Computed values

Ca2MgAsN (P4/mmm) | SOGGA | shear modulus (Hill average): 60.60 GPa | Young's modulus (Hill average): 142.4 GPa | elastic constant C11: 160.0 GPa | elastic constant C12: 16.64 GPa | elastic constant C13: 35.40 GPa | elastic constant C33: 163.4 GPa
MgPd6In (P4/mmm) | PET-OMAD-S (machine-learned potential) | shear modulus (Hill average): 40.37 GPa | Young's modulus (Hill average): 111.2 GPa | elastic constant C11: 172.5 GPa | elastic constant C12: 137.9 GPa | elastic constant C13: 140.9 GPa | elastic constant C33: 170.8 GPa
rock-salt BaO (Fm-3m) | DFT (LDA) | shear modulus (Hill average): 41.95 GPa | Young's modulus (Hill average): 108.2 GPa | elastic constant C11: 157.5 GPa | elastic constant C12: 49.32 GPa | elastic constant C44: 35.36 GPa [experiment: shear modulus = 35.4 GPa, C11 = 125.7 GPa (single crystal, 293 K, ultrasonic), C12 = 48.1 GPa (single crystal, 293 K, ultrasonic), C44 = 34.4 GPa (cubic, single crystal, 298 K)]
BaPb2Te2Se (Immm), lattice fixed to that of SrPb2Te2Se | PET-OMat-S (machine-learned potential) | shear modulus (Hill average): 19.29 GPa | Young's modulus (Hill average): 50.75 GPa | Poisson's ratio (Hill average): 0.316 | longitudinal speed of sound in a polycrystal: 3.168 km/s | transverse speed of sound in a polycrystal: 1.644 km/s | elastic Debye temperature: 168.5 K
Al4PAsSb2 (Amm2), at 1 GPa | DFT (r2SCAN) | shear modulus (Hill average): 39.42 GPa | Young's modulus (Hill average): 99.88 GPa | Poisson's ratio (Hill average): 0.267 | longitudinal speed of sound in a polycrystal: 5.715 km/s | transverse speed of sound in a polycrystal: 3.222 km/s
RuCo2Ni2Si10 (R3m) | SevenNet-l3i5 (machine-learned potential) | shear modulus (Hill average): 28.07 GPa | Young's modulus (Hill average): 79.87 GPa | elastic constant C11: 203.9 GPa | elastic constant C12: 145.4 GPa | elastic constant C13: 156.2 GPa | elastic constant C33: 229.1 GPa
Pb5Se7 (C2/m) | PET-OMat-S (machine-learned potential) | shear modulus (Hill average): 7.87 GPa | Young's modulus (Hill average): 21.72 GPa | Poisson's ratio (Hill average): 0.381 | longitudinal speed of sound in a polycrystal: 2.360 km/s | transverse speed of sound in a polycrystal: 1.036 km/s | elastic Debye temperature: 112.1 K
Hf5WCo4 (P4/mmm) | PET-OMat-S (machine-learned potential) | shear modulus (Hill average): 59.00 GPa | Young's modulus (Hill average): 156.8 GPa | elastic constant C11: 237.0 GPa | elastic constant C12: 133.3 GPa | elastic constant C13: 106.4 GPa | elastic constant C33: 213.3 GPa
Pb4CdS2Se3 (R-3m), on the lattice of Pb4MgS2Se3 | DFT-PBEsol | shear modulus (Hill average): 26.72 GPa | Young's modulus (Hill average): 70.20 GPa | elastic constant C11: 95.82 GPa | elastic constant C12: 43.66 GPa | elastic constant C13: 49.83 GPa
RbLi2YCl6 (R-3), on the lattice of RbLi2BiCl6 | SevenNet-l3i5 (machine-learned potential) | shear modulus (Hill average): 6.23 GPa | Young's modulus (Hill average): 15.98 GPa | elastic constant C11: 27.46 GPa | elastic constant C12: 10.01 GPa | elastic constant C13: 5.84 GPa | elastic constant C33: 16.24 GPa
CuInSe2 (C2/m) | PET-OMat-S (machine-learned potential) | shear modulus (Hill average): 19.68 GPa | Young's modulus (Hill average): 52.80 GPa | highest zone-centre vibration of the computed cell: 258.6 cm⁻¹ | energy relative to the R-3m order: 8.228 meV/atom | Poisson's ratio (Hill average): 0.342 | longitudinal speed of sound in a polycrystal: 3.542 km/s [experiment: CuInSe2 (I-42d): shear modulus = 21.81 GPa (polycrystal, 295 K, from pulse-echo speeds of sound), Poisson's ratio = 0.35 (polycrystal, 295 K, from pulse-echo speeds of sound); CuInSe2 (chalcopyrite, I-42d): Young's modulus = 68.8 GPa (ultrasound); CuInSe2 (diamond-like, I-42d): longitudinal speed of sound = 3.77 km/s (literature experiment)]
Sn3Se2Te (P-3m1) | r²SCAN+rVV10 | shear modulus (Hill average): 31.74 GPa | Young's modulus (Hill average): 79.18 GPa | Poisson's ratio (Hill average): 0.247 | longitudinal speed of sound in a polycrystal: 3.891 km/s | transverse speed of sound in a polycrystal: 2.254 km/s | elastic Debye temperature: 244.0 K
BaZrO3 (Pm-3m), lattice fixed to that of BaNpO3 | PBEsol+U | shear modulus (Hill average): 63.37 GPa | Young's modulus (Hill average): 147.7 GPa | elastic constant C11: 146.7 GPa | elastic constant C12: 36.89 GPa | elastic constant C44: 69.74 GPa [experiment: unstrained BaZrO3 (Pm-3m): shear modulus = 103 GPa, Young's modulus = 243 GPa]
ST12 Si | Tersoff (force field) | shear modulus (Hill average): 31.00 GPa | Young's modulus (Hill average): 77.92 GPa | elastic constant C11: 121.8 GPa | elastic constant C12: 41.70 GPa | elastic constant C13: 31.76 GPa | elastic constant C33: 59.86 GPa [experiment: Si (Fd-3m): shear modulus = 68.1 GPa (Voigt average of single-crystal constants); Si (diamond cubic, Fd-3m): Young's modulus = 179 GPa (298 K)]
LiNbRuPb (F-43m) | PET-OMat-S+D3(BJ) (machine-learned potential) | shear modulus (Hill average): 61.25 GPa | Young's modulus (Hill average): 162.5 GPa | elastic constant C11: 215.5 GPa | elastic constant C12: 126.3 GPa | elastic constant C44: 75.73 GPa | Poisson's ratio (Hill average): 0.326
BaLi2O2 (I4_1/amd) | rigid-ion Morse (force field) | shear modulus (Hill average): 19.64 GPa | Young's modulus (Hill average): 51.99 GPa | elastic constant C11: 88.66 GPa | elastic constant C12: 7.18 GPa | elastic constant C13: 35.00 GPa | elastic constant C33: 133.9 GPa
MgSnF6 (P312) | PBEsol+D3(BJ) | shear modulus (Hill average): 33.41 GPa | Young's modulus (Hill average): 84.47 GPa | elastic constant C11: 83.96 GPa | elastic constant C12: 36.51 GPa | elastic constant C13: 47.73 GPa
HgZn6Te7 (I-4m2) | Stillinger-Weber (force field) | shear modulus (Hill average): 18.81 GPa | Young's modulus (Hill average): 50.10 GPa | elastic constant C11: 77.50 GPa | elastic constant C12: 32.58 GPa | elastic constant C13: 39.14 GPa | elastic constant C33: 69.92 GPa
Li2InGa4 (C2/m) | PET-MAD-S 1.6 (machine-learned potential) (remark: doubtful: it relaxed to a cell whose proportions differ from the given one's by over 8%) | shear modulus (Hill average): 11.40 GPa | Young's modulus (Hill average): 31.13 GPa | Poisson's ratio (Hill average): 0.365 | longitudinal speed of sound in a polycrystal: 3.205 km/s | transverse speed of sound in a polycrystal: 1.477 km/s | elastic Debye temperature: 187.3 K
TiRu3Al5 (Imm2) | SevenNet-l3i5 (machine-learned potential) | shear modulus (Hill average): 30.57 GPa | Young's modulus (Hill average): 85.27 GPa | Poisson's ratio (Hill average): 0.395 | longitudinal speed of sound in a polycrystal: 5.790 km/s | transverse speed of sound in a polycrystal: 2.415 km/s | elastic Debye temperature: 315.6 K
Ba3Ta2CrO9 (P-3m1) | MACE-MPA-0 (machine-learned potential) | shear modulus (Hill average): 61.94 GPa | Young's modulus (Hill average): 139.6 GPa | elastic constant C11: 166.1 GPa | elastic constant C12: 24.90 GPa | elastic constant C13: 4.00 GPa | elastic constant C33: 164.8 GPa
NbW4 (I4/m) | PET-OMat-S (machine-learned potential) | shear modulus (Hill average): 109.9 GPa | Young's modulus (Hill average): 290.0 GPa | elastic constant C11: 421.7 GPa | elastic constant C12: 202.6 GPa | elastic constant C13: 179.1 GPa | elastic constant C33: 449.3 GPa
Hf5Cr (Cmmm) | SevenNet-0 (machine-learned potential) (remark: doubtful: it relaxed to a cell whose proportions differ from the given one's by over 8%) | shear modulus (Hill average): 20.61 GPa | Young's modulus (Hill average): 58.56 GPa | Poisson's ratio (Hill average): 0.421 | longitudinal speed of sound in a polycrystal: 3.436 km/s | transverse speed of sound in a polycrystal: 1.271 km/s | elastic Debye temperature: 157.0 K
Ni3Pb4 (R-3m) | MACE-MPA-0 (machine-learned potential) | shear modulus (Hill average): 26.19 GPa | Young's modulus (Hill average): 69.76 GPa | elastic constant C11: 100.5 GPa | elastic constant C12: 49.00 GPa | elastic constant C13: 60.84 GPa | elastic constant C33: 81.35 GPa
BAl4P4As (I-4) | MACE-MPA-0 (machine-learned potential) | shear modulus (Hill average): 43.80 GPa | Young's modulus (Hill average): 113.9 GPa | elastic constant C11: 142.4 GPa | elastic constant C12: 67.11 GPa | elastic constant C13: 74.48 GPa | elastic constant C33: 136.5 GPa
Sr3MnFeO7 (Cmcm) | SevenNet-l3i5 (machine-learned potential) (remark: not the ground state) | shear modulus (Hill average): 51.97 GPa | Young's modulus (Hill average): 135.6 GPa | highest zone-centre vibration of the computed cell: 542.0 cm⁻¹ | energy relative to the I4mm order: -17.39 meV/atom | Poisson's ratio (Hill average): 0.305 | longitudinal speed of sound in a polycrystal: 5.981 km/s
ordered Ga0.2Al0.8P0.2As0.8 (Imm2) | MACE-MPA-0 (machine-learned potential) | shear modulus (Hill average): 36.77 GPa | Young's modulus (Hill average): 96.01 GPa | Poisson's ratio (Hill average): 0.305 | Vickers hardness (empirical estimate): 5.552 GPa | longitudinal speed of sound in a polycrystal: 5.964 km/s | transverse speed of sound in a polycrystal: 3.157 km/s
MgSc2Te4 (R-3m) | rev-vdW-DF2 | shear modulus (Hill average): 21.43 GPa | Young's modulus (Hill average): 52.91 GPa | elastic constant C11: 77.57 GPa | elastic constant C12: 19.21 GPa | elastic constant C13: 15.37 GPa
NaLaTi2O6 (P4/mmm) | MACE-MPA-0 (machine-learned potential) | shear modulus (Hill average): 95.52 GPa | Young's modulus (Hill average): 245.3 GPa | elastic constant C11: 330.8 GPa | elastic constant C12: 100.6 GPa | elastic constant C13: 130.3 GPa | elastic constant C33: 319.3 GPa
SrAu3Ga (P4/nmm) | SevenNet-0 (machine-learned potential) | shear modulus (Hill average): 11.60 GPa | Young's modulus (Hill average): 32.59 GPa | elastic constant C11: 59.00 GPa | elastic constant C12: 50.04 GPa | elastic constant C13: 68.13 GPa | elastic constant C33: 107.1 GPa
Ca4Ni4Pb (C2/m) | MACE-MPA-0 (machine-learned potential) | shear modulus (Hill average): 24.19 GPa | Young's modulus (Hill average): 61.52 GPa | Poisson's ratio (Hill average): 0.272 | longitudinal speed of sound in a polycrystal: 3.932 km/s | transverse speed of sound in a polycrystal: 2.201 km/s | elastic Debye temperature: 259.3 K
FeNi2Co2Pt4 (Cm) | PET-OMat-S (machine-learned potential) | shear modulus (Hill average): 90.07 GPa | Young's modulus (Hill average): 207.1 GPa | Poisson's ratio (Hill average): 0.150 | longitudinal speed of sound in a polycrystal: 3.823 km/s | transverse speed of sound in a polycrystal: 2.454 km/s | elastic Debye temperature: 339.4 K